Computed values

* Pd2Ni2GeSi (P4mm): hybrid DFT (HSE06) (remark: without LO-TO splitting) top zone-centre optical mode 408 cm⁻¹
* MgHgTe2 (Pmn21): hybrid DFT (HSE06) (remark: without LO-TO splitting) top zone-centre optical mode 264 cm⁻¹
* LiTaPtHg (F-43m, No. 216): PET-OMat-S (machine-learned potential) (remark: without LO-TO splitting) top zone-centre optical mode 374 cm⁻¹
* Si2C3 (I-4m2, No. 119), at 2.5 gigapascals: DFT (PBEsol) (remark: without LO-TO splitting) top zone-centre optical mode 1017 cm⁻¹
* Hf2TaIrO8 (Cmm2): DFT (PBEsol) (remark: without LO-TO splitting) top zone-centre optical mode 804 cm⁻¹
* Cu5Ge (R32), +0.8% biaxial strain in the (0001) plane: hybrid DFT (HSE06) (remark: without LO-TO splitting) top zone-centre optical mode 226 cm⁻¹
* Sr2LaNbO6 (R-3): DFT (PBEsol) (remark: without LO-TO splitting) top zone-centre optical mode 746 cm⁻¹
* Sc3Ga2Al2N7 (R-3m), on the lattice of Sc3In2Al2N7: DFT (r2SCAN) (remark: without LO-TO splitting) top zone-centre optical mode 681 cm⁻¹
* Cs2CaH2F2 (I4/mmm, No. 139), at 4 gigapascals: r2SCAN+D3(BJ) (remark: without LO-TO splitting) top zone-centre optical mode 1118 cm⁻¹
* TiMo2Ni9 (Fmmm, No. 69): DFT (r2SCAN) (remark: without LO-TO splitting) top zone-centre optical mode 279 cm⁻¹
* Ir5GaAl4 (P4/mmm, No. 123): DFT (PBEsol) (remark: without LO-TO splitting) top zone-centre optical mode 428 cm⁻¹
* CaNbNO2 (P4mm, No. 99): DFT (PBEsol) (remark: without LO-TO splitting) top zone-centre optical mode 834 cm⁻¹
* In2Al3P4Sb (R3m, No. 160), +2% (11-20) biaxial strain, out-of-plane dimension fixed: hybrid DFT (HSE06) (remark: without LO-TO splitting) top zone-centre optical mode 432 cm⁻¹
* ZnTeO4 (P2/c), at 4 GPa: hybrid DFT (HSE06) (remark: without LO-TO splitting) top zone-centre optical mode 835 cm⁻¹
* AlSiTe (R-3m, No. 166), +3% [1-100]/[0001] shear strain: rev-vdW-DF2 (remark: without LO-TO splitting) top zone-centre optical mode 473 cm⁻¹
* Pb5CdS6 (C2/m, No. 12): DFT (r2SCAN) (remark: without LO-TO splitting) top zone-centre optical mode 248 cm⁻¹
* HfTaNbC3 (Imm2, No. 44), uniaxially strained by -0.5% along [100]: DFT (PBEsol) (remark: without LO-TO splitting) top zone-centre optical mode 652 cm⁻¹
* KRbTl2O2 (Cm, No. 8): DFT (r2SCAN) (remark: without LO-TO splitting) top zone-centre optical mode 371 cm⁻¹
* CuNiO2 (C2/m, No. 12), (001)-plane biaxial strain: -1%: DFT (r2SCAN) (remark: doubtful; without LO-TO splitting) top zone-centre optical mode 546 cm⁻¹
* In2Ga2As3Sb (P3m1, No. 156), at 0.5 gigapascals: DFT (PBEsol) (remark: without LO-TO splitting) top zone-centre optical mode 247 cm⁻¹
* Sc4BiSb3Te4 (I4mm), on the lattice of Sc4BiSb3Se4: DFT (r2SCAN) (remark: without LO-TO splitting) top zone-centre optical mode 285 cm⁻¹
* Zr2GeAsTe2 (P-4m2, No. 115): DFT (LDA) (remark: without LO-TO splitting) top zone-centre optical mode 244 cm⁻¹
* In4GaP2Sb3 (R3m, No. 160), (0001)-plane biaxial strain: +2%: DFT (r2SCAN) (remark: without LO-TO splitting) top zone-centre optical mode 332 cm⁻¹
* cubic boron arsenide (F-43m, No. 216), (110)-plane biaxial strain: +2%: hybrid DFT (HSE06) (remark: without LO-TO splitting) top zone-centre optical mode 709 cm⁻¹ [measured: unstrained BAs (zinc blende, F-43m): highest zone-centre phonon 698 cm⁻¹ (single crystal, 294 K, Raman spectroscopy)]